VSn$_2$PtS$_8$, two-dimensional structure, biaxially strained in plane by +1.6%
functional: r²SCAN
magnetization M: 0.1 μ_B/atom

half-Heusler DyPtBi, +1% (001) biaxial strain
functional: LDA (VWN)
remark: doubtful: the cells may be in different spin or electronic states, so their differences needn't come from the stated change
magnetization M: 1.6 μ_B/atom

orthorhombic vanadium(III) oxychloride (space group Pmmn), +1.5% (001) biaxial strain
functional: HSE06+D3(BJ)
magnetization M: 0.7 μ_B/atom

monoclinic Lu$_4$Fe$_3$B$_6$ (space group C2/m)
functional: GGA-PBE
magnetization M: 0.0 μ_B/atom

tetragonal CoFe$_3$ (space group P4/mmm), +0.75% (001) biaxial strain
functional: GGA-PBE
magnetization M: 2.3 μ_B/atom
experiment: unstrained Fe0.75Co0.25 (alloy, Im-3m): saturation moment per atom 2.45 μB (magnetization)

monoclinic Fe$_9$NiPtPd (space group Pm)
functional: LDA (VWN)
magnetization M: 2.1 μ_B/atom

Fe2GeSi (space group P-6m2)
functional: GGA-PBEsol
magnetization M: 0.6 μ_B/atom
experiment: FeSi0.5Ge0.5 (alloy, P213): saturation moment per atom 0.1 μB (polycrystal, spontaneous moment)

cubic Ca$_2$ZrFeO$_6$ (space group Fm$\bar{3}$m), lattice parameters set to Ba$_2$ZrFeO$_6$ values
functional: GGA-PBE
remark: doubtful
magnetization M: 0.4 μ_B/atom

Co6InO8 (space group I4/mmm)
functional: PBE+U
magnetization M: 0.0 μ_B/atom

tetragonal Hf$_3$Fe$_5$B$_2$ (space group P4/mbm)
functional: GGA-PBE
magnetization M: 0.1 μ_B/atom

Ru2Ga (space group P63/mmc)
functional: LDA
magnetization M: 0.3 μ_B/atom

orthorhombic BaPbRu$_2$O$_6$ (space group Imm2)
functional: WC
magnetization M: 0.4 μ_B/atom

tetragonal CuZnO$_2$ (space group P$\bar{4}$m2)
functional: r2SCAN+rVV10
magnetization M: 0.2 μ_B/atom

cubic MnCd$_3$O$_4$ (space group Pm$\bar{3}$m)
functional: GGA-PBE
remark: not the ground state
magnetization M: 0.6 μ_B/atom

TiNbVN3 (space group Imm2)
functional: GGA-PBE
magnetization M: 0.1 μ_B/atom

rhombohedral HfCrCN (space group R3m)
functional: rev-vdW-DF2
magnetization M: 0.6 μ_B/atom

NbMo₂ReS₈ (space group P6̄m2)
functional: LDA
magnetization M: 0.0 μ_B/atom

SrV2P4O14 (space group P-1), +1.5% uniaxial strain along [010]
functional: HSE
magnetization M: 0.2 μ_B/atom

hexagonal NiPd (space group P$\bar{6}$m2)
functional: revPBE
magnetization M: 0.5 μ_B/atom

tetragonal Mn$_2$Co$_2$N (space group P4/mmm), -2% (110) biaxial strain
functional: AM05
magnetization M: 1.2 μ_B/atom

tetragonal SrMn$_2$BiO$_6$ (space group I4mm), -3.6% [100] uniaxial strain
functional: GGA-PBEsol
magnetization M: 0.7 μ_B/atom

orthorhombic Ba$_2$La$_2$V$_4$O$_{11}$ (space group Cmmm)
functional: r²SCAN
magnetization M: 0.0 μ_B/atom

trigonal WRe$_3$Se$_2$Te$_6$ (space group P3m1)
functional: rev-vdW-DF2
magnetization M: 0.1 μ_B/atom

orthorhombic Cu$_2$In$_2$HfSnO$_8$ (space group Imm2)
functional: WC
magnetization M: 0.0 μ_B/atom

tetragonal CeRhIn$_5$ (space group P4/mmm), -3.6% (001) biaxial strain
functional: PW91
magnetization M: 0.1 μ_B/atom

LiFeHf2O6 (space group Pmm2), at 8 GPa
functional: GGA-PBEsol
magnetization M: 0.5 μ_B/atom

trigonal YScTi$_2$O$_6$ (space group P$\bar{3}$m1), lattice parameters set to YScAl$_2$O$_6$ values
functional: GGA-PBE
magnetization M: 0.1 μ_B/atom

tetragonal CaMnSn (space group P4/nmm)
functional: LAK
remark: not the ground state
magnetization M: 1.4 μ_B/atom

MnTaC2 (space group Amm2)
functional: GGA-PBEsol
magnetization M: 0.2 μ_B/atom

orthorhombic iron monoboride (space group Cmcm)
functional: WC
magnetization M: 0.7 μ_B/atom
experiment: FeB (Pnma): saturation moment per atom 0.56 μB (extrapolated to 0 K)

rhombohedral MnCoNi$_6$ (space group R$\bar{3}$m)
functional: LDA (VWN)
magnetization M: 0.9 μ_B/atom

rhombohedral Fe$_2$OSe (space group R$\bar{3}$m)
functional: GGA-PBEsol
remark: not the ground state
magnetization M: 1.5 μ_B/atom